DFT results

Q: What does r2SCAN+U give for CaNdNiTaO6 (space group P-1)?
A: The K0 is 169 GPa.

Q: What does HSE06+D3 give for SnSi35C36 (space group P3m1, trigonal)?
A: The formation enthalpy is -0.31 eV per atom.

Q: What does r2SCAN+rVV10 give for Co(SCN)2 (space group C2/m, monoclinic) (remark: the magnetic order is undecided)?
A: The highest magnetic moment on any atom is 0.83 μB, the μ_0M_s is 0.00 T and the energy of the lowest non-ferromagnetic order relative to the ferromagnetic state is 0.0 meV per magnetic atom.
As measured, Co(SCN)2 (C2/m) has an ordered moment of 3.02 μB (for Co, at 1.5 K, by neutron diffraction, on a powder).

Task: estimate the r2SCAN result for TiSi2As2SeS (space group Pnma, orthorhombic).
Answer: K0 28 GPa

Q: What does r2SCAN give for ThGeTe (space group I4/mmm, tetragonal)?
A: The mass density is 8.72 g/cm^3, the decomposition energy (negative if stable) is 10 meV atom⁻¹, the atomisation energy per atom is 5.16 eV per atom and the electronic DOS g(EF) is 0.20 per eV per atom.
As measured, ThGeTe (tetragonal) has a density of 8.97 g/cm³ (powder, X-ray density).

Q: What does r2SCAN give for Zr5Cd4SnB8 (space group P3m1, trigonal)?
A: The decomposition energy (negative if stable) is 61 meV atom⁻¹ and the electronic DOS g(EF) is 0.22 per eV per atom.

Task: estimate the r2SCAN (on a learned potential's structures, which DFT didn't relax again where its forces were small, with any size correction from that potential's own relaxations) result for Ba3Ir2O9 (space group P63/mmc, hexagonal) (ion: Cu, by: interstitial, directions: 1) (remark: here with no correction for the supercell's size).
Answer: copper interstitial migration energy along the most favorable pathway 2.70 eV

Task: estimate the r2SCAN result for Cr4ZrN5 (space group C2/m, monoclinic).
Answer: volume per atom 9.7 Å^3/atom